First-principles data

Calculations on Nb4CN2 (I4/mmm) with LDA yield an average volume per atom of 11.8 A^3/atom.
Calculations on rhombohedral In3BN4 (R-3m) with WC (remark: doubtful: the gap is so narrow that the bands may be inverted) yield a reciprocal of the direction-averaged inverse hole effective mass of 0.567 m₀.
With PBEsol, we obtain for cubic YPtSb (F-43m) a longitudinal sound speed in the polycrystalline material of 4.332 km/s, a shear sound speed (polycrystalline) of 2.346 km/s and an elastic-constant Debye temperature T_D of 273.3 K. In the lab, it shows a longitudinal speed of sound of 4.409 km/s (polycrystal, 92.4% dense, ultrasonic pulse echo), a transverse speed of sound of 2.512 km/s (polycrystal, 92.4% dense, ultrasonic pulse echo) and a Debye temperature of 283 K (polycrystal, 92.4% dense, from elastic constants, from ultrasonic pulse-echo speeds of sound).
With r2SCAN, we obtain for rhombohedral Cu2ScGaO4 (R-3m) (1 + 1 superlattice) an effective mass of electrons of 0.49 m₀.
With PET-OMAD-S (machine-learned potential), we obtain for Ti2CuAg (P4/mmm) a ΔH_f of -0.02 eV/atom.
With PBEsol, we obtain for ZrSiO4 (I41/amd) a mass per unit volume of 4.644 g/cm³, a mean NN distance of 1.715 Å and a c-axis length of 5.986 Å. Measurements on ZrSiO4 (I41/amd) find a density of 4.69 g/cm³ (zircon, single crystal) and a = 6.606, c = 5.98 Å (single crystal).
With PBEsol, we obtain for tetragonal LiZnPS4 (I-4) (at 1.5 GPa) an average volume per atom of 19.9 A^3/atom. In the lab, LiZnPS4 (I-4) at ambient pressure shows a volume of 20.96 Å³/atom (diffraction).
With PBEsol, we obtain for δ-Pd2Al3 a mass per unit volume of 6.183 g/cm³, a mean NN distance of 2.532 Å, a lattice parameter a of 4.200 Å, a c-axis length of 5.164 Å and a mean distance between the Al site and its first-shell neighbors of 2.743 Å. Experimentally, it has a density of 6.132 g/cm³ (X-ray) and a = 4.227, c = 5.167 Å.
With PBE, we obtain for face-centered cubic Au an elastic modulus C44 of 27.46 GPa, a direction-averaged Drude plasma frequency of 8.765 eV, a product of resistivity and electron mean free path, averaged over directions of 8.633 10⁻¹⁶ Ω m², a Poisson's ratio (Voigt–Reuss–Hill average) of 0.435, a longitudinal sound speed in the polycrystalline material of 3.024 km/s and a shear sound speed (polycrystalline) of 1.023 km/s. In experiments on it, the C44 is 42.3 GPa (single crystal, 298 K), the plasma energy is 9.1 eV (Drude model parameter), the Poisson's ratio is 0.42 (hard drawn), the longitudinal speed of sound is 3240 m/s (293 K, hard-drawn) and the transverse speed of sound is 1.2 km/s (polycrystal, 295 K).
With PBEsol, we obtain for rock-salt NbC (Fm-3m) an average DOS within approximately ±0.2 eV of the Fermi level of 0.362 states/eV per atom, an average v_F of 8.192 10⁵ m/s, a direction-averaged Drude plasma frequency of 7.587 eV and a product of resistivity and electron mean free path, averaged over directions of 7.063 10⁻¹⁶ Ω m².
Calculations on tetragonal TiMoC (I41md) with optB88-vdW yield a ΔH_f of -0.45 eV/atom.
Calculations on cubic perovskite YRh3B with r2SCAN yield an average volume per atom of 14.6 A^3/atom. When YRh3B (Pm-3m) is measured, the volume is 14.44 Å³/atom (diffraction).
Calculations on AgPdSn2 (P-3m1) with r2SCAN yield a product of resistivity and electron mean free path, averaged over directions of 11.53 10⁻¹⁶ Ω m², a ρ_0λ within the basal plane of 10.31 10⁻¹⁶ Ω m², a c-axis resistivity–mean free path product of 15.08 10⁻¹⁶ Ω m² and a Poisson's ratio (Voigt–Reuss–Hill average) of 0.378.
With LAK, we obtain for InBAs2 (R3m) (on the lattice of GaBAs2) an average DOS within approximately ±0.2 eV of the Fermi level of 0.051 states/eV per atom.
With PBEsol, we obtain for rock-salt ScP (Fm-3m) a lattice parameter a of 5.250 Å, a mass per unit volume of 3.486 g/cm³ and a mean NN distance of 2.625 Å. As measured, it has a = 5.309 Å (NaCl type, 298 K) and a density of 3.364 g/cm³ (X-ray).
Calculations on tetragonal GaInN2 (P-4m2) with PET-OMat-S (machine-learned potential) yield a direction-averaged lattice contribution to the thermal conductivity at 300 K of 88.25 W/(m·K), a phonon thermal conductivity κ_ph in the plane normal to c at 300 K of 97.55 W/(m·K), a c-axis lattice thermal conductivity at 300 K of 69.65 W/(m·K) and an isotropic average of the lattice thermal conductivity tensor at 300 K in the absence of isotopic disorder of 95.90 W/(m·K).
Calculations on AlB2-type YB2 with PBEsol yield an average DOS within approximately ±0.2 eV of the Fermi level of 0.330 states/eV per atom, an average v_F of 6.004 10⁵ m/s, a modulus of rigidity (Hill average) of 161.0 GPa, an E_Hill of 368.6 GPa, an elastic modulus C11 of 381.9 GPa and an elastic modulus C12 of 47.84 GPa.
With PBEsol, we obtain for cuprite (Cu2O) (-0.5% biaxial strain in the (001) plane) a lowest optical phonon frequency at Γ (imaginary shown as negative) of 64.33 cm^-1.
Calculations on OsO2 (P42/mnm) with PBEsol (remark: without LO-TO splitting) yield a highest optical phonon frequency at Γ of 731 cm^-1. Measurements on it find a highest zone-centre phonon of 725 cm⁻¹ (single crystal, 295 K, Raman).
Calculations on bromellite (BeO) with WC yield an effective mass of electrons of 0.54 m₀.
With PET-OMAD-S (machine-learned potential), we obtain for B2 GaRu a longitudinal sound speed in the polycrystalline material of 5.537 km/s, a shear sound speed (polycrystalline) of 2.903 km/s and an elastic-constant Debye temperature T_D of 407.6 K.
With GW (G0W0 from PBE), we obtain for LiI (Fm-3m) a calculated minimum vertical band gap of 6.106 eV. As measured, it has a band gap of 6.4 eV.
With LDA, we obtain for β-SrCN2 (R-3m) (+0.8% biaxial strain in the (0001) plane) a reciprocal of the direction-averaged inverse hole effective mass of 0.781 m₀, a total energy per atom referenced to zero strain of 0.630 meV per atom and an avg. in-plane stress (+ = tension) of 0.763 GPa.
Calculations on trigonal HfTiCN (P3m1) with PBEsol yield a lowest optical phonon frequency at Γ (imaginary shown as negative) of 119.6 cm^-1.